{"formula": "Rh3Pt", "sg": "Cmmm", "xc": "GGA-PBEsol", "DOS near E_F (about ±0.2 eV) [states/eV per atom]": 1.484, "mean Fermi speed [10⁵ m/s]": 4.167, "intraband plasma frequency ω_p (isotropic average) [eV]": 8.940, "bulk resistivity × MFP, directional mean [10⁻¹⁶ Ω m²]": 3.538, "relative total energy (I4/mmm phase taken as zero) [meV per atom]": 13.41}
{"formula": "ordered Mo0.75W0.25O3", "sg": "P1", "xc": "PET-OMAD-S (machine-learned potential)", "volume [Å3/atom]": 13.5}
{"formula": "Sr2CuO4", "sg": "I4/mmm", "xc": "GGA-PBEsol", "DOS near E_F (about ±0.2 eV) [states/eV per atom]": 0.590}
{"formula": "Sc4Au3In", "sg": "R-3m", "case": "biaxially strained by -1% in the (10-10) plane", "xc": "HSE", "DOS near E_F (about ±0.2 eV) [states/eV per atom]": 0.491, "strain energy [meV per atom]": 1.975, "⟨σ_∥⟩ (tension positive) [GPa]": -1.623}
{"formula": "Fe2AlB2", "sg": "Cmmm", "xc": "HSE", "volume [Å3/atom]": 9.1, "experiment": "volume 9.28 Å³/atom (diffraction)"}
{"formula": "SnGe3S2Se2", "sg": "R3m", "case": "at 3 gigapascals", "xc": "r²SCAN", "remark": "without LO-TO splitting", "maximum zone-center phonon frequency (no LO-TO splitting) [1/cm]": 268}
{"formula": "chalcopyrite AgInS2", "sg": "I-42d", "case": "[100] axis strained uniaxially by +2%", "xc": "HISS", "volume [Å3/atom]": 24.6, "experiment": "unstrained AgInS2 (I-42d): volume 24.16 Å³/atom (diffraction)"}
{"formula": "ScCuSi", "sg": "P63/mmc", "case": "+1.6% biaxial strain in the (0001) plane", "xc": "DFT-LDA", "lowest ω_opt(Γ) (< 0 if imaginary) [1/cm]": -178.6}
{"formula": "BSCl", "sg": "P21/m", "xc": "GW (G₀W₀@PBE)", "calculated minimum direct energy gap [eV]": 4.381}
{"formula": "GaS", "sg": "Pnnm", "case": "+2% uniaxial strain along [100], other dimensions held", "xc": "r²SCAN", "lowest ω_opt(Γ) (< 0 if imaginary) [1/cm]": 68.72, "direction-averaged optical dielectric constant": 6.315, "direction-averaged n(0)": 2.513, "experiment": "unstrained GaS (P63/mmc): refractive index 2.715 (at 633 nm); unstrained GaS (beta, hexagonal layered, P63/mmc): electronic permittivity 6.54 (single crystal, in the basal plane, 300 K, refractive index dispersion from transmission and reflection)"}
{"formula": "ordered AlAs0.5Sb0.5", "sg": "Pmn2_1", "case": "at 4.5 gigapascals", "xc": "GGA-PBEsol", "calculated bandgap energy [eV]": 0.62}
{"formula": "ordered ZnSe0.5Te0.5", "sg": "P3m1", "xc": "Stillinger-Weber (force field)", "bulk elastic modulus [GPa]": 78}
{"formula": "Na2MoO2Se2", "sg": "C2/c", "xc": "r²SCAN", "formation energy per atom [eV per atom]": -1.49}
{"formula": "Co2Zn2Ge", "sg": "P-3m1", "xc": "HSE", "remark": "without LO-TO splitting", "maximum zone-center phonon frequency (no LO-TO splitting) [1/cm]": 289}
{"formula": "YTi2InC", "sg": "P4/mmm", "xc": "r²SCAN", "product of resistivity and electron mean free path along the c direction [10⁻¹⁶ Ω m²]": 16.09}
{"formula": "Nb2TiMo", "sg": "Fm-3m", "xc": "HSE", "volume [Å3/atom]": 16.8}
{"formula": "WRu2Zn", "sg": "Fm-3m", "case": "at 7.5 gigapascals", "xc": "LAK", "DOS near E_F (about ±0.2 eV) [states/eV per atom]": 0.101}
{"formula": "cubic SrFeO3", "xc": "SOGGA", "remark": "without LO-TO splitting", "maximum zone-center phonon frequency (no LO-TO splitting) [1/cm]": 546, "experiment": "highest zone-centre phonon 559 cm⁻¹ (cubic perovskite, 300 K, far-infrared ellipsometry)"}
{"formula": "Sc2CoNi5B4", "sg": "Cmmm", "xc": "GGA-PBEsol", "calculated bandgap energy [eV]": 0.00}
{"formula": "Ba2Ni2In", "sg": "R-3m", "case": "at 1 gigapascals", "xc": "GGA-PBEsol", "length of lattice vector a [angstrom]": 4.391, "unit cell dimension c [angstrom]": 27.43, "density [g/cm3]": 5.511, "average distance from each atom to its closest neighbor [angstrom]": 2.694, "shortest Ni–X distance (X in the first shell) [angstrom]": 2.567, "first-shell Ni bond distance (max.) [angstrom]": 2.885}
{"formula": "LaIn2Al", "sg": "P4/mmm", "xc": "GGA-PBEsol", "basal-plane resistivity scaling figure of merit (ρ_0λ) [10⁻¹⁶ Ω m²]": 10.88, "product of resistivity and electron mean free path along the c direction [10⁻¹⁶ Ω m²]": 13.57, "Poisson's ratio (Hill)": 0.246, "polycrystalline longitudinal sound velocity [km/s]": 4.080, "transverse sound velocity v_t of the polycrystalline aggregate [km/s]": 2.368, "Debye temperature from elastic constants [K]": 269.1}
{"formula": "AgLaO2", "sg": "R-3m", "xc": "r²SCAN", "calculated bandgap energy [eV]": 3.31}
{"formula": "RbPSSe2", "sg": "Immm", "xc": "PET-OMAD-S (machine-learned potential)", "bulk elastic modulus [GPa]": 10}
{"formula": "Ca8SnGeP2", "sg": "I4/mmm", "xc": "r2SCAN+rVV10", "remark": "doubtful: it includes the strain energy of another functional's geometry", "formation energy per atom [eV per atom]": -0.88}
{"formula": "WTiMo2Te8", "sg": "Pmm2", "case": "at 1 gigapascals", "xc": "r2SCAN+rVV10", "remark": "without LO-TO splitting", "maximum zone-center phonon frequency (no LO-TO splitting) [1/cm]": 289}
{"formula": "CaRhCu4", "sg": "F-43m", "case": "fixed CaAgCu4 cell", "xc": "HISS+SOC", "DOS near E_F (about ±0.2 eV) [states/eV per atom]": 0.289}
{"formula": "Ti2Cr", "sg": "Cmcm", "case": "-1% biaxial strain in the (001) plane", "xc": "optB86b-vdW", "DOS near E_F (about ±0.2 eV) [states/eV per atom]": 1.344}
{"formula": "Na2HfSeO6", "sg": "R-3", "xc": "GGA-PBEsol", "static dielectric constant ε_0": 24.4}
{"formula": "Li2YScI8", "sg": "C2/m", "xc": "rVV10", "volume [Å3/atom]": 35.7}
{"formula": "CaMgAsCl", "sg": "R-3m", "case": "at 6 GPa", "xc": "DFT-LDA", "calculated bandgap energy [eV]": 1.93}
{"formula": "BaSrNb2O6", "sg": "Fm-3m", "case": "at 10 GPa", "xc": "r2SCAN+rVV10", "volume [Å3/atom]": 12.8}
{"formula": "ordered InP0.75As0.25", "sg": "R-3m", "xc": "GGA-PBEsol", "calculated bandgap energy [eV]": 0.00}